trigonal Mg₂Y₃Al (space group P3̄m1) by PET-OMAD-S (machine-learned potential) (remark: without LO-TO splitting) => highest optical phonon frequency at Γ 235 cm-1
trigonal ordered Ba₀.₅Ca₀.₅ZnPb (space group P3̄m1) by DFT-r2SCAN (remark: without LO-TO splitting) => highest optical phonon frequency at Γ 177 cm-1
cubic BeTe (beryllium telluride) (space group F4̄3m) by PET-OMAD-S (machine-learned potential) (remark: without LO-TO splitting) => highest optical phonon frequency at Γ 468 cm-1; vs expt.: BeTe (F-43m): highest zone-centre phonon 461 cm⁻¹ (film, Raman scattering)
tetragonal Zr₃MoAu₂ (space group P4/mmm) by PET-OMat-S (machine-learned potential) (remark: without LO-TO splitting) => highest optical phonon frequency at Γ 207 cm-1
tetragonal MgGa₂SnN₄ (space group I4̄2m) by PET-OMat-S (machine-learned potential) (remark: without LO-TO splitting) => highest optical phonon frequency at Γ 623 cm-1
rhombohedral ordered Cs₀.₅K₀.₅H (space group R3m), fixed CsRbH₂ cell by PBEsol+D4 (remark: without LO-TO splitting) => highest optical phonon frequency at Γ 722 cm-1
Hf3SnO8 (space group P-43m) by DFT-PBEsol (remark: without LO-TO splitting) => highest optical phonon frequency at Γ 713 cm-1
rhombohedral RbICl₂ (rubidium dichloroiodate) (space group R3̄m) by DFT-HSE06 (remark: without LO-TO splitting) => highest optical phonon frequency at Γ 269 cm-1